Co2NiSi6 [P-3m1], neutral silicon vacancy (VSi) (next to 4 Co), 36-atom cell
functional: DFT (PBEsol)
largest shift of a host atom: 0.125 Å

ZrOS [P213], (001) surface, 11.5 Å film
functional: HSE06@PBE
calculated band gap: 3.2 eV

Hf3ZrS8 [C2/m], two-dimensional crystal, 1 layer
functional: PBE+D3(BJ)
electron affinity: 5.2 eV

PdNiSi2 [Pmn21], (0 1 0) surface, 16.1 Å film
functional: DFT (PBE)
density of states within about 0.2 eV of the Fermi level: 0.403 states/eV per atom

wurtzite aluminum nitride [P63mc], (10-10) surface, 10.8 Å film
functional: HSE06@PBE
ionization potential: 6.5 eV
experimental value: AlN (P63mc): ionisation energy = 9.5 eV (air-exposed epitaxial film, unchanged after sputter and anneal, synchrotron ARUPS)

zinc-blende SiGe [F-43m]
functional: r2SCAN meta-GGA
lattice constant a: 5.544 Å
density: 3.925 g/cm³
mean distance to the nearest neighbour: 2.401 Å
shortest distance between two atoms other than H: 2.401 Å

α-GeTe [R3m], (11-20) surface, 12.7 Å film
functional: HSE06@PBE
electron affinity: 4.0 eV
experimental value: GeTe (R3m): electron affinity = 4.2 eV (2e+20 carriers per cm³, from Al-Al2O3-GeTe junction, tunnelling)

Ti2CN [P4/mmm], neutral carbon vacancy (VC), 32-atom cell, from the pure elements
functional: WC
remark: doubtful: it includes the strain energy of another functional's geometry
formation energy: 0.9 eV

Zr3SiO8 [Cmmm], Sb substituting for Zr (site 2 of 2), 1 in 6
functional: PET-OMat-S (machine-learned potential)
substitution energy: 6.6 eV

lead iron tantalate (Pb2FeTaO6) [Fm-3m]
functional: r2SCAN meta-GGA
remark: not the ground state
largest spin moment on one atom: 3.964 μB
experimental value: Pb2FeTaO6 (alloy, R3m): ordered moment = 3.08 μB (for Fe, 10 K, neutron powder diffraction)

Na2Ge2Se5 [Cmcm], phosphorus incorporated on the selenium sublattice (PSe) (site 2 of 5), 1 in 20
functional: PET-MAD-S 1.6 (machine-learned potential)
substitution energy: 2.4 eV

Sn3S2Se4 [C2/m], sheet, 1 layer
functional: HSE06@PBE
electron affinity: 5.0 eV